Calculated properties

According to HSE, monoclinic KTlS5 (No. 8) has a calculated Eg^dir of 2.651 eV.
According to optB88-vdW, trigonal AlAsSiSe (No. 156) (under uniaxial strain of +2% in the [11-20] direction) has a calculated Eg^dir of 0.967 eV.
According to HSE, orthorhombic Cd2ZnSe3 (No. 36) (fixed Cd2ZnS3 cell) has a calculated Eg^dir of 2.187 eV. In the lab, unstrained Cd2ZnSe3 (alloy, P63mc) shows a band gap of 1.99 eV (295 K, photoluminescence).
According to HSE, tetragonal ordered In0.5Al0.5P0.25As0.75 (No. 115) (fixed In2Al2PSb3 cell) has a calculated Eg^dir of 0.510 eV.